## alpha-B2O3 in P3121
PBE0 results
V/N: 9.5 Å³ per atom
experimental value: volume 9.05 Å³/atom (diffraction)

## Zn2TaN3 in Cmc21
r2SCANh results
V/N: 12.6 Å³ per atom

## Li2FeBO4 in C222_1
DFT-HSE06 results
V/N: 9.4 Å³ per atom

## Ba2SnS4 in P2_1/c
DFT-r2SCAN results
V/N: 29.4 Å³ per atom
experimental value: Ba2SnS4 (Pna21): volume 29.54 Å³/atom (diffraction)

## BaTe2O6 in Cmcm
DFT-PBEsol results
V/N: 14.7 Å³ per atom

## SrZn2O3 in Cmc2_1
DFT-r2SCAN results
V/N: 14.2 Å³ per atom

## Sr24Hf3WO32 in P4/mmm
DFT-r2SCAN results
V/N: 17.3 Å³ per atom

## Ag16Cu8AuO4(PO4)7 in P1
DFT-r2SCAN results
V/N: 13.0 Å³ per atom

## HfTi3 in P63/mmc
DFT-PBEsol results
V/N: 18.0 Å³ per atom

## berlinite (AlPO4) in P3121
r2SCAN+rVV10 results
V/N: 12.5 Å³ per atom
experimental value: volume 12.86 Å³/atom (diffraction)

## HfPt2Ag in Pmmn
DFT-r2SCAN results
V/N: 16.7 Å³ per atom

## Tl4PbTe3 in I4/mcm
r2SCAN+rVV10 results
V/N: 32.3 Å³ per atom
experimental value: volume 31.96 Å³/atom (diffraction)

## scheelite-type CsTcO4
DFT-r2SCAN results
V/N: 21.3 Å³ per atom

## Sc4SbS3 in P6_3/mmc
r2SCAN+rVV10 results
V/N: 19.2 Å³ per atom

## Ca3MgO4 in Pm-3m
DFT-r2SCAN results
V/N: 12.8 Å³ per atom

## MgAgAs-type TmAuSn
DFT-r2SCAN results
V/N: 24.2 Å³ per atom
experimental value: volume 23.86 Å³/atom (diffraction)